Cs2PtC2 in P-3m1 | GGA-PBEsol | mean electron effective mass: 0.31 m_e
Hf2CN in Imma, No. 74 | DFT-LDA | density of states within about 0.4 eV of the Fermi level: 0.215 states/eV per atom
CoNi3SiGe3 in Pm, No. 6 | r²SCAN | density of states within about 0.2 eV of the Fermi level: 0.304 states/eV per atom
Cs2PdF6 in Fm-3m, No. 225, [111] axis strained uniaxially by +2% | r²SCAN (remark: doubtful) | hole mass (harmonic mean over directions): 5.707 m_e | energy relative to the unstrained cell: 0.220 meV/atom
Ti2Ni in Fd-3m, No. 227, [001] axis strained uniaxially by -1.2% | GGA-PBEsol | density: 5.952 g/cm³ | mean distance to the nearest neighbour: 2.497 Å | shortest distance from Ti to its first shell of neighbours: 2.434 Å | longest distance from Ti to its first shell of neighbours: 2.974 Å | mean transverse strain: 0.440 %
ZrAsBr, sheet | HSE (remark: doubtful) | electron affinity: 4.18 eV
TiNbGe2Si2 in F222, No. 22 | r²SCAN+rVV10 (remark: doubtful: it includes the strain energy of another functional's geometry) | formation energy: -0.45 eV/atom
Hf2Zr7Co2As4 in P4/mbm, No. 127 | GGA-PBE | volume: 18.8 Å³/atom
Ta6RhPt in P4/mmm, No. 123 | PBEsol+SOC | calculated band gap: 0.00 eV
Fe3AlH in Pm-3m, No. 221, [110] axis strained uniaxially by -2.4% | r²SCAN | density of states within about 0.2 eV of the Fermi level: 0.493 states/eV per atom | spin polarisation near the Fermi level: -30.92 % | largest spin moment on one atom: 2.418 μB
Ca2BiTaO6 in Pmm2, No. 25 | vdW-DF-C09 | calculated band gap: 1.54 eV
ZnGeO2 in Cmc21, No. 36 | rev-vdW-DF2 | mean electron effective mass: 0.35 m_e
La2Ti3AuSi4 in P-4m2 | r²SCAN | density of states within about 0.2 eV of the Fermi level: 0.814 states/eV per atom
Si5C3Ge2 in P3m1, No. 156 | GGA-PBE | density of states within about 0.2 eV of the Fermi level: 0.212 states/eV per atom
GeS, two-dimensional (2D) nanosheet, lattice parameters set to GeSe values | WC | ionization energy: 5.29 eV
VS2, two-dimensional (2D) nanosheet, lattice parameters set to SnS2 values | GGA-PBE | work function: 6.12 eV
PtPb in P63/mmc | GGA-PBE | lowest optical phonon at the zone centre (negative if imaginary): 67.33 cm⁻¹
Rb2TaNbO6 in Fm-3m, No. 225 | WC (remark: doubtful) | hole mass (harmonic mean over directions): 1.424 m_e
Sn3N4 in I-43d, No. 220 | GGA-PBEsol | elastic constant C44: 65.27 GPa
Hf3ZrO8 in P-4m2, -2.4% biaxial strain in the (001) plane | PET-OMAD-S (machine-learned potential) | volume: 10.5 Å³/atom
rutile GeO2 in P42/mnm, -1% biaxial strain in the (001) plane | GGA-PBE | lattice constant a: 4.441 Å | lattice constant c: 2.926 Å | density: 6.020 g/cm³ | mean distance to the nearest neighbour: 1.903 Å | shortest distance from O to its first shell of neighbours: 1.903 Å | longest distance from O to its first shell of neighbours: 1.923 Å; vs experiment: unstrained GeO2 (P42/mnm): a = 4.396 Å (298 K, X-ray powder diffraction); unstrained GeO2 (rutile, P42/mnm): density = 6.277 g/cm³
Fe2Pt3Ni3 in P4mm, +2% biaxial strain in the (001) plane | GGA-PBEsol | lattice constant a: 3.823 Å | lattice constant c: 6.971 Å | density: 14.23 g/cm³ | mean distance to the nearest neighbour: 2.514 Å | shortest distance from Pt to its first shell of neighbours: 2.541 Å | longest distance from Pt to its first shell of neighbours: 2.748 Å
GaBNSb in R3m, No. 160 | rev-vdW-DF2 | formation energy: 0.04 eV/atom
BiSbTe3, two-dimensional (2D) nanosheet | GGA-PBE | ionization energy: 5.19 eV